Calculations on CaPtGa₄ [Cmcm] with r2SCAN+rVV10 yield a V/N of 18.2 Å^3/atom. With r2SCAN+U, we obtain for Cu2CoO4 [Fd-3m] a V/N of 10.1 Å^3/atom. With optB86b-vdW, we obtain for AgTe₅ [P1̄] a V/N of 30.5 Å^3/atom. With r2SCAN+U, we obtain for NaGe₂VO₆ [C2/c] a V/N of 11.6 Å^3/atom. As measured, it has a volume of 11.60 Å³/atom (diffraction). Calculations on SrAgSF [P4/nmm] with r2SCAN+rVV10 yield a V/N of 18.5 Å^3/atom. With r2SCANh, we obtain for Cd₂ZnSe₃ [Imm2] a V/N of 26.6 Å^3/atom. Calculations on BaZnO₂ [P3₁21] with HSE06 yield a V/N of 16.8 Å^3/atom. Measurements on it find a volume of 16.84 Å³/atom (diffraction). With r²SCAN, we obtain for C₄N₆ [Cmce] a V/N of 14.7 Å^3/atom. In experiments on it, the volume is 14.21 Å³/atom (150 K, diffraction). Calculations on Th₂Al₂C₃ [Pnnm] with r²SCAN yield a V/N of 15.8 Å^3/atom. With r2SCAN+rVV10, we obtain for BaCu₃Se₃ [Pm3̄n] a V/N of 21.9 Å^3/atom. With HSE06+D3, we obtain for P₂Te₃ [R3̄m] a V/N of 23.7 Å^3/atom. Calculations on Ti5Rh6Ge [P2/m] with revTPSS yield a V/N of 14.3 Å^3/atom.